D019 WIr3 by r2SCAN => cell volume per atom 14 Å³ per atom; vs measured: volume = 14.35 Å³/atom (diffraction)
trigonal Sn3Pt2S8Se2 (space group P3m1), under uniaxial strain of -0.5% in the [11-20] direction by HSE06+D3(BJ) => cell volume per atom 20 Å³ per atom
rhombohedral Pb5Se4Te (space group R-3m) by HSE06 => cell volume per atom 30 Å³ per atom
hcp Cd (space group P63/mmc), at 6 GPa by r2SCAN (remark: doubtful: the k-mesh, or the interpolation on it, may be too coarse) => cell volume per atom 20 Å³ per atom; vs measured: Cd (P63/mmc) at ambient pressure: volume = 21.59 Å³/atom (diffraction)
CaCu2SiP (space group I4mm) by r2SCAN => cell volume per atom 16 Å³ per atom
tetragonal BaMgTe2 (space group P4/mmm) by PBEsol => cell volume per atom 35 Å³ per atom
orthorhombic BaCaPd2Al4 (space group Amm2) by BEEF-vdW => cell volume per atom 23 Å³ per atom
wurtzite AlSb (space group P6_3mc), biaxial ε∥ = +0.75%, (0001) plane by PBEsol+D3 => cell volume per atom 29 Å³ per atom; vs measured: unstrained AlSb (F-43m): volume = 28.86 Å³/atom (diffraction)
tetragonal Cd4O3S (space group I-42m), at p = 12 GPa by PBEsol => cell volume per atom 14 Å³ per atom
tetragonal KNaMg2As2 (space group P4mm) by PBEsol => cell volume per atom 25 Å³ per atom
tetragonal Si7C (space group P-4m2), at p = 10 GPa by HSE06 => cell volume per atom 16 Å³ per atom
Cu2InGaSe2S2 (space group Fmm2), -1.5% uniaxial strain along [010] by SevenNet-0 (machine-learned potential) => cell volume per atom 22 Å³ per atom